Simulation summary

We ran r²SCAN on orthorhombic CuAc3 (Pnma) and found that its ρ is 8.25 g/cm^3, its energy above the convex hull of competing phases is 23 meV atom⁻¹ and its crystal binding energy relative to isolated atoms is 3.68 eV per atom. We ran r²SCAN on orthorhombic V3AsN (Cmcm) and found that its E_form is -0.87 eV per atom. We ran HSE06 on InSbSe (Pnma) and found that its calculated electronic band gap is 1.45 eV. We ran r²SCAN on rhombohedral Ta15Ba2O32 (R-3) and found that its B0 is 146 GPa. We ran r2SCAN+rVV10 on hexagonal CuBa2Li (P63/mmc) and found that its E_form is 0.06 eV per atom. We ran r2SCAN+U on inverse spinel Ga2CuO4 (Imma) and found that its B0 is 201 GPa. We ran r2SCAN, averaged at 300 K, over all directions on 2H-AlAuO2 and found that its ⟨mh*⟩ is 0.98 m₀. When trigonal Ca2K2Si2O7 (P-31m) is calculated with r2SCAN+rVV10, the ρ is 3.14 g/cm^3, the energy above the convex hull of competing phases is 8 meV atom⁻¹ and the crystal binding energy relative to isolated atoms is 5.77 eV per atom. We ran optB86b-vdW on monoclinic GeAs (C2/m) and found that its barrier height for layer gliding is 4.82 meV/Å^2 and its sliding barrier ΔE_slide (larger value if there are two inequivalent gaps) is 4.82 meV/Å^2. We ran r2SCAN+rVV10 on orthorhombic ThGe2 (Cmmm) and found that its shear modulus of elasticity is 56 GPa and its elastic modulus is 142 GPa. We ran r²SCAN on cubic Laves phase Ir2Y(110) and found that its electron work function is 4.16 eV. We ran r²SCAN on interstitial O in Hf2Ti3N4 (P-3m1) and found that its interstitial oxygen binding energy is 4.68 eV, its effective volume of one added oxygen atom is 1.7 Å3 and its difference in total cell magnetic moment (with minus without one interstitial O atom) is 0.00 Bohr magnetons. When rhombohedral La(HCO2)3 (R3m) is calculated with r2SCAN+rVV10, the E_form is -1.59 eV per atom. When monoclinic Rh4SiAs3 (Pm) is calculated with r²SCAN, the E_form is -0.62 eV per atom. When tetragonal HgAg2SiSe4 (I-42m) is calculated with r2SCAN+rVV10, the elongation of the crystal's equilibrium form is 1, the flatness of the crystal's equilibrium form is 1.117, the weighted surface energy of the Wulff shape is 0.38 J/m², the ΔEf (5 nm particle) is -0.209 eV per atom and the equilibrium crystal shape (ECS) sphericity Ψ is 0.91. We ran r²SCAN on the (40-1) surface of Pd8InSb2 (C2/m) and found that its electron work function is 4.65 eV. When orthorhombic PtAgSbS2 (Cmc21) is calculated with HSE06, the calculated lowest direct bandgap is 1.17 eV and the calculated SOC-corrected band gap is 0.70 eV. We ran r2SCAN+rVV10 on zinc-blende GaBi (F-43m) and found that its elongation of the crystal's equilibrium form is 1, its flatness of the crystal's equilibrium form is 1, its weighted surface energy of the Wulff shape is 0.535 J/m², its ΔEf (5 nm particle) is 0.141 eV per atom and its equilibrium crystal shape (ECS) sphericity Ψ is 0.92. When Mn5Si3-type Y5Si3 is calculated with r²SCAN, the elongation of the crystal's equilibrium form is 1, the flatness of the crystal's equilibrium form is 1.25, the Wulff area fraction of the main facet family is 25 %, the weighted surface energy of the Wulff shape is 1.31 J/m², the ΔEf (5 nm particle) is -0.534 eV per atom and the equilibrium crystal shape (ECS) sphericity Ψ is 0.97. When orthorhombic MoVAlO7 (Pnma) is calculated with r²SCAN, the shear modulus of elasticity is 41 GPa and the elastic modulus is 106 GPa. When triclinic WFeLaCaO6 (P1) is calculated with r2SCAN+U, the volume per atom is 12.5 Å^3/atom. As measured, AlAgTe2 (I-42d) has a band gap of 2.27 eV (chalcopyrite, direct) and a band gap of 2.27 eV (300 K, room-temperature measurement quoted from Tell et al.). When tetragonal AlAgTe2 (I-42d) is calculated with HSE06, the calculated lowest direct bandgap is 2.06 eV and the calculated SOC-corrected band gap is 1.86 eV. When triclinic NpHg2O4 (P-1) is calculated with r2SCAN+rVV10, the shear modulus of elasticity is 20 GPa and the elastic modulus is 52 GPa. We ran r²SCAN on rhombohedral VTi2C2 (R-3m) (remark: the magnetic order is undecided) and found that its magnetic moment is 0.14 μ_B/atom. We ran PBEsol on tetragonal W4NbSi10 (I4/mmm) and found that its magnetic moment is 0.00 μ_B/atom. When orthorhombic NbCu2KS4 (Ama2) is calculated with DD-r2SCANH with spin-orbit coupling, the energy by which the lowest direct gap exceeds the band gap with the DD-r2SCANH functional is 0.03 eV. We ran r²SCAN on the (20-21) surface of V2GeN (P63/mmc) and found that its surface formation energy is 1.60 J/m². We ran r2SCAN+rVV10 on a neutral Sb vacancy in Ba2ScSbO6 (Fm-3m) and found that its net magnetic moment of the vacancy supercell relative to the pristine supercell is 1 Bohr magnetons. When tetragonal Au8ZnAg7F32 (I422) is calculated with PBE0, the magnetic moment is 0.02 μ_B/atom. We ran r²SCAN on monoclinic Fe15ReP64 (C2) (remark: the magnetic order is undecided) and found that its max. atomic moment is 0.39 Bohr magnetons, its magnetisation μ0M is 0.00 T and its E(lowest non-FM order) − E(FM) is -1 meV per magnetic atom. When orthorhombic In5Ir2Sr (Immm) is calculated with r²SCAN, the volume per atom is 23.4 Å^3/atom. We ran r²SCAN on SrPd2In (P63/mmc) and found that its volume per atom is 23.7 Å^3/atom.